Crystal & Symmetry & Method & Remark & Theoretical band gap [eV] & expt. \\
\hline
Be₂SnGeP₄ & I4̄ & HSE06 & - & 1.62 & - \\
LaCCl & C2/m & HSE06 with spin-orbit coupling & - & 0.00 & - \\
LiVO₃ & R3c & HSE06 & - & 3.78 & LiVO3 (C2/c): band gap = 3.1 eV (powder, 295 K, diffuse reflectance) \\
CsCuO & I4/mmm & TASK & - & 1.89 & - \\
Sc₂VO₅ & P1 & r²SCAN & - & 0.31 & - \\
BaGeTeO₆ & P312 & HSE06 & - & 5.14 & - \\
Sc₂CoAl₄Si₂ & I4/mmm & r²SCAN & - & 0.00 & - \\
ordered MgTe₀.₅Se₀.₅ & R3m & r2SCAN+rVV10 & - & 2.35 & - \\
ZrO₂ & P2₁/m & HSE06 & - & 5.89 & ZrO2 (P21/c): band gap = 5.5 eV \\
BiIn3Te2 & P-3m1 & HSE06 & - & 0.00 & - \\
Sr₂PrInSe₅ & Cmc2₁ & HSE06 & 4f levels left out & 2.12 & - \\
Ag₂CdSiTe₃Se & Cm & HSE06 & - & 1.09 & - \\
Hf3TiSn4O12 & Pm & r2SCANh & - & 3.32 & - \\
ZnInGaS₄ & I4̄ & TASK & - & 3.38 & - \\
La₅Si₃N₉ & Cmce & HSE06 & - & 2.92 & - \\
Ag₂BeSnS₄ & I4̄ & DD-RSH-CAM with spin-orbit coupling & - & 2.52 & - \\
Li2GeTe3 & Cmc21 & HSE06 & - & 1.50 & - \\
Ba₃Sb₂O₆ & P1̄ & HSE06 & - & 3.78 & - \\
TaGa₂ & Cmcm & optB86b-vdW & - & 0.00 & - \\
Ga₂TeSe₂ & I4₁md & HSE06 & - & 2.60 & - \\
wurtzstannite Cu₂CdGeS₄ & - & DD-RSH-CAM with spin-orbit coupling & - & 2.25 & band gap = 2.05 eV (orthorhombic) \\
SrAlGeF & P3m1 & HSE06 & - & 1.12 & - \\
MgMnPF & P4/nmm & HSE06 & - & 0.75 & - \\
MoO₃ & Pbcn & HSE06 & - & 2.69 & MoO3 (α, Pnma): band gap = 3.1 eV \\
wülfingite (Zn(OH)₂) & - & HSE06+D3 & - & 4.94 & - \\
BiP5 & P21/m & HSE06 & - & 0.00 & - \\
Hg2CdSe3 & Imm2 & HSE06 & - & 0.37 & - \\
PbAl₂S₄ & Cccm & HSE06 & - & 3.49 & - \\
Sr₆YSc(BO₃)₆ & R3̄ & r²SCAN & - & 5.25 & - \\
CaCu₂O₄ & I4₁/a & HSE06 & - & 2.31 & - \\
MgHgO2 & R-3m & HSE06 & - & 3.21 & - \\
La₃ScO₆ & R3̄ & HSE06 & - & 5.67 & - \\